First-principles data

## Ga3PAs2 (P3m1), under +0.5% of biaxial strain in the (0001) plane ({111} on the underlying cubic axes)
GGA-PBE results
length of lattice vector a: 4.025 angstrom
lattice constant c: 9.790 angstrom

## AuBe5-type LuCu5
r²SCAN results
length of lattice vector a: 6.904 angstrom
experiment: a = 6.97 Å (powder)

## Ga3InN4 (Cm)
GGA-PBE results
length of lattice vector a: 12.20 angstrom
cell parameter along the b axis: 3.302 angstrom
lattice constant c: 5.742 angstrom
D_calc: 6.170 g/cm3
mean nearest-neighbour distance: 1.990 angstrom
lattice angle β of the conventional cell: 117.8 °

## MgZnO2 (P3m1, no. 156), Fe dopant on a Zn site (site 2 of 3), x_Fe = 11.1%
GGA-PBEsol results
length of lattice vector a: 3.231 angstrom
lattice constant c: 15.79 angstrom
mean dopant-site bond length (CN = 4): 1.944 angstrom
volumetric strain based on volume per atom: 0.346 %